Computed values

| Compound | Symmetry | System | Method | Volume [Å³/atom] | expt. |
|---|---|---|---|---|---|
| FeSi-type rhodium germanide | - | - | r²SCAN | 14.8 | RhGe (Pnma): volume 15.01 Å³/atom (diffraction) |
| cubic C1 Th8 | #225 | - | r²SCAN | 29.6 | - |
| hexagonal Na1 P1 Zn1 | #194 | - | GGA-PBEsol | 19.7 | - |
| hexagonal Ac1 Au3 Ba2 Si3 | #194 | - | r2SCAN+rVV10 | 26.2 | - |
| CuAlO2 | Fd-3m | - | r²SCAN | 9.1 | CuAlO2 (R-3m): volume 10.04 Å³/atom (diffraction) |
| hexagonal Hg2 Sr1 | #191 | - | r²SCAN | 28.6 | volume 27.13 Å³/atom (diffraction) |
| 1T-tantalum diselenide | - | - | r²SCAN | 23.2 | TaSe2 (P63/mmc): volume 21.67 Å³/atom (diffraction) |
| orthorhombic K2 Ni1 P2 | #63 | - | r²SCAN | 24.4 | volume 24.76 Å³/atom (diffraction) |
| orthorhombic Cd1 Se3 Th1 | #63 | - | r²SCAN | 25.9 | - |
| monoclinic Au4 Hf1 | #15 | - | r²SCAN | 17.9 | - |
| monoclinic As2 O8 Pb1 Zr1 | #12 | - | r²SCAN | 15.2 | - |
| tetragonal I1 In1 Th1 | #129 | - | r2SCAN+rVV10 | 30.4 | - |
| Rb7Ag3W2O8 | Cm | - | r2SCAN+rVV10 | 28.7 | - |
| Ca2H | R-3m | no spin | r²SCAN | 25.4 | - |
| AcPt2 | P6/mmm | - | GGA-PBE | 24.9 | - |
| CoNi2Be2Si2 | R-3m | - | GGA-PBEsol | 10.3 | - |